Calculated properties

PBE+D3(BJ) run on HfSSe in P3m1, no. 156, -1.2% biaxial strain in the (0001) plane finished: volume = 22.4 Å³/atom
GGA-PBE run on ScAgO3 in P63cm, no. 185, at 2 GPa finished: volume = 12.4 Å³/atom
MACE-MPA-0 (machine-learned potential) run on Ca2ScTaO6 in Amm2, no. 38 finished: volume = 13.5 Å³/atom
PBE+D3(BJ) run on Li3AlH6 (lithium aluminum hexahydride) in R-3, no. 148 finished: volume = 8.3 Å³/atom [measured: volume = 8.94 Å³/atom (diffraction)]